- RuSiO4 in I41md: LDA electronic density of states near the Fermi level (within about 0.4 eV) 0.331 states/eV per atom, mixing enthalpy with respect to P42/mnm SiO2 and P42/mnm RuO2 80.38 meV per atom
- Ni2In-type Mg2Sn: PBE volume 23.1 Å³/atom [lab value: Mg2Sn (Fm-3m): volume 25.73 Å³/atom (diffraction)]
- AlSb, +1.5% [110] uniaxial strain: PBEsol on HSE06 bands + spin-orbit coupling isotropically averaged electron mobility μe at 300 K 327.0 cm²/(V s), μn (∥ stress, 300 K) 630.4 cm²/(V s), electron mobility μe at 300 K averaged over directions normal to the stress axis 175.3 cm²/(V s), orientation-averaged mobility of holes at 300 K 787.5 cm²/(V s), hole mobility parallel to the applied stress at 300 K 395.1 cm²/(V s), μp (⊥ stress, avg., 300 K) 983.7 cm²/(V s) [lab value: unstrained AlSb (F-43m): electron mobility 200 cm²/(V s) (298 K); unstrained AlSb (zincblende, F-43m): hole mobility 0.04 m²/(V s), or 400 cm²/(V s) (298 K)]
- fcc Ca in Fm-3m, -1.5% biaxial strain in the (001) plane: PBEsol ρ 1.659 g/cm^3, mean distance to the closest neighbouring atom 3.799 Å, min. Ca–1NN distance 3.799 Å, maximum distance from Ca to its first-shell neighbors 3.866 Å, ε⊥ (normal to the (001) plane) 1.905 % [lab value: unstrained Ca (α, Fm-3m): density 1.55 g/cm³ (300 K)]
- CaPbTe2 in P4/mmm: LAK theoretical band gap 1.56 eV
- rock-salt SnSb: PBE+rVV10L incompressibility 55 GPa
- Hf2CO in R-3m: MACE-MPA-0 (machine-learned potential) G_VRH 110.2 GPa, E_Hill 281.9 GPa, second-order elastic constant C11 381.4 GPa, second-order elastic constant C12 145.1 GPa, second-order elastic constant C13 119.9 GPa, second-order elastic constant C33 385.6 GPa
- rock-salt TiB in Fm-3m: LDA volume 11.1 Å³/atom [lab value: TiB (Pnma): volume 10.67 Å³/atom (diffraction)]
- hcp Cd: LDA ρ0λ within the basal plane 12.38 10⁻¹⁶ Ω m², c-axis resistivity–mean free path product 11.61 10⁻¹⁶ Ω m²
- Pd: PBEsol electronic density of states near the Fermi level (within about 0.2 eV) 2.138 states/eV per atom, avg. Fermi velocity vF 2.968 10⁵ m/s, direction-averaged Drude plasma frequency 7.462 eV, mean ρ0 × λ over crystal directions 4.066 10⁻¹⁶ Ω m² [lab value: plasma energy 5.46 eV (Drude fit by eye to infrared optical constants)]
- CuInO2 in R-3m, keeping the CuRhO2 lattice: PBEsol mean distance to the closest neighbouring atom 1.829 Å, In-site bond length averaged over the 6 nearest neighbours 2.075 Å
- D022 TiAl3 in I4/mmm, at 6 GPa: PBE electronic density of states near the Fermi level (within about 0.2 eV) 0.416 states/eV per atom, avg. Fermi velocity vF 4.756 10⁵ m/s
- TaW2Mo in Pmmm: PBEsol vt (polycrystal) 2.771 km/s, Debye temperature (elastic) 365.9 K
- SrGaSiH in P3m1, +2.4% (0001) biaxial strain: HSE06@PBE theoretical lowest direct bandgap 1.287 eV
- 2H-SnS2 in P-3m1, -0.75% (0001) biaxial strain: LDA directionally averaged hole effective mass (harmonic mean) 0.716 m_e, strain energy 1.215 meV per atom, half-trace of the in-plane stress tensor (compression negative) -1.191 GPa
- LaZn in Pm-3m, under an applied pressure of 4 GPa: LDA volume 22.7 Å³/atom [lab value: LaZn (Pm-3m) at ambient pressure: volume 26.37 Å³/atom (diffraction)]